First-principles data

Calculations on orthorhombic aluminum tungstate with r2SCAN+rVV10, corrected for spin-orbit coupling yield an enthalpy of formation of -2.59 eV/atom.

Calculations on Ba3MgSb2O9 in P6_3/mmc, #194 with r2SCANh (remark: of the electrons alone, at long wavelengths) yield an index of refraction of 1.89 and a Δn of 0.0271.

With r2SCAN0, we obtain for MoI2 in Cmce an enthalpy of formation of -0.55 eV/atom. Experiment gives it a formation enthalpy of -0.363 eV/atom.

With HSE06+D3, we obtain for K3Ta2AsSe11 in Cc, #9 a calculated band gap of 1.95 eV.

Calculations on Fe2As in P4/nmm with BEEF-vdW (remark: in its own antiferromagnetic order) yield a total magnetic moment per atom of 0.00 μB/atom.

Calculations on CsCdAuS2 in Cmme, #67 with DFT-r2SCAN yield a unit cell dimension a of 6.669 angstrom, a cell length b of 14.118 angstrom and a c of 6.115 angstrom. Experimentally, it has a = 6.583, b = 14.055, c = 6.037 Å (diffraction, on the paper's own axes).

With HSE06+D3, we obtain for gamma-Ni31Si12 a site-resolved spin magnetic moment of Ni of 0.00 μB.

Calculations on CsTmZnTe3 in Cmcm, #63 with DFT-PBEsol (remark: 4f levels left out) yield a calculated minimum direct energy gap of 1.24 eV.

Calculations on dysprosium oxide in Ia-3, #206 with HSEsol yield a unit cell dimension a of 10.514 angstrom. Measurements on it find a = 10.63 Å (D5_3 (bixbyite type)).

Calculations on palladium hydride in Fm-3m, #225 with r2SCAN+rVV10 yield a bulk elastic modulus of 196 GPa. In the lab, PdH (Fm-3m) shows a bulk modulus of 130 GPa (298 K, DAC XRD compression).

With optB88-vdW, we obtain for monoclinic zirconia in P2_1/c, #14 a unit cell dimension a of 5.162 angstrom, a cell length b of 5.251 angstrom, a c of 5.338 angstrom and a unit cell parameter beta of 99.27 °. Experimentally, it has a = 5.151, b = 5.212, c = 5.317 Å (high-resolution neutron powder diffraction, on the paper's own axes).

Calculations on orthorhombic palladium disulfide with r2SCAN0 yield a unit cell dimension a of 5.434 angstrom, a cell length b of 5.522 angstrom and a c of 8.110 angstrom. In the lab, PdS2 (Pbca) shows a = 5.46, b = 5.541, c = 7.531 Å (diffraction, on the paper's own axes).

With DFT-r2SCAN, we obtain for brannerite-type MgV2O6 in C2/m a unit cell dimension a of 9.322 angstrom, a cell length b of 3.459 angstrom, a c of 6.748 angstrom and a unit cell parameter beta of 112.44 °. Measurements on it find a = 9.296, b = 3.5, c = 6.741 Å (monoclinic brannerite-type, powder XRD, on the paper's own axes).

With vdW-DF2, we obtain for cubic perovskite barium titanate an enthalpy of formation of -3.43 eV/atom. Experiment gives BaTiO3 (P4mm) a formation enthalpy of -1660 kJ/mol, or -3.441 eV/atom (298 K, Barin's thermochemical tables).

With BLYP, we obtain for K2Hg(CN)4 in Fd-3m an enthalpy of formation of -0.04 eV/atom. When K2Hg(CN)4 (Fd-3m) is measured, the formation enthalpy is -32.2 kJ/mol, or -0.0303 eV/atom.

With LAK, we obtain for spinel iron orthogermanate a V/N of 10.9 A^3/atom. In the lab, it shows a volume of 10.63 Å³/atom (diffraction).

Calculations on parawollastonite-type cadmium metasilicate with DFT-PBE yield a V/N of 13.2 A^3/atom. Experimentally, CdSiO3 (P21/c) has a volume of 12.62 Å³/atom (293 K, diffraction).

With DFT (LDA), we obtain for HoIr2 in Fd-3m a unit cell dimension a of 7.415 angstrom. In the lab, HoIr2 (Fd-3m) shows a = 7.503 Å (diffraction).

With LAK, we obtain for gadolinium scandate in Pnma, #62 a V/N of 12.8 A^3/atom. Experimentally, it has a volume of 12.47 Å³/atom (diffraction).

Calculations on B2 zirconium cobalt in Pm-3m, #221 with DFT (LDA) yield a unit cell dimension a of 3.105 angstrom. Measurements on it find a = 3.194 Å (diffraction).

With DFT-r2SCAN, we obtain for potassium ferrite in Pbca, #61 an enthalpy of formation of -1.81 eV/atom. As measured, it has a formation enthalpy of -691 kJ/mol (298 K, thermochemical tables).

With DFT-HSE06, we obtain for NiCr2O4 in Fd-3m a stiffness matrix element C33 of 260 GPa, a stiffness matrix element C44 of 87.7 GPa and a stiffness matrix element C66 of 87.7 GPa. As measured, it has a C44 of 83.5 GPa (spinel).

With rev-vdW-DF2, we obtain for B2 ZrIr a unit cell dimension a of 3.288 angstrom. Experiment gives it a = 3.318 Å (B2).

With revTPSS, we obtain for calciotantite (CaTa4O11) a unit cell dimension a of 6.232 angstrom and a c of 12.350 angstrom. Experiment gives it a = 6.213, c = 12.265 Å (powder, Guinier X-ray diffraction).

With DFT-r2SCAN, we obtain for Sr2InNbO6 in P2_1/c, #14 a high-frequency dielectric constant of 4.31.

Calculations on Na2MoO4 in Fd-3m with PBE+U yield a calculated minimum direct energy gap of 4.37 eV. Measurements on Na2MoO4 (Fd-3m) find an optical gap of 4.57 eV (absorption edge from [F(R)hv]^2 plot, UV-Vis diffuse reflectance).

Calculations on zinc blende cadmium sulfide in F-43m, #216 with optB86b-vdW yield a bulk elastic modulus of 59 GPa. Measurements on CdS (P63mc) find a bulk modulus of 64.3 GPa.

With DFT-PBEsol, we obtain for rock salt rubidium fluoride in Fm-3m, #225 a bulk elastic modulus of 29 GPa. Measurements on RbF (Fm-3m) find a bulk modulus of 26.7 GPa (ultrasonic).

With DFT (LDA), we obtain for rock-salt LaN in Fm-3m a V/N of 17.7 A^3/atom. Measurements on it find a volume of 18.62 Å³/atom (diffraction).

With B3LYP, we obtain for Heusler Ni2NbAl a unit cell dimension a of 6.001 angstrom. In experiments on Ni2NbAl (Fm-3m), a = 5.969 Å (experimental value quoted from Waki et al.).

With r2SCAN0, we obtain for Zn3In2S6 in P3m1, #156 a calculated band gap of 1.63 eV. When it is measured, the band gap is 2.8 eV (optical absorption).

Calculations on cesium sodium bismuth chloride in Fm-3m, #225 with B3LYP yield a calculated minimum direct energy gap of 5.16 eV.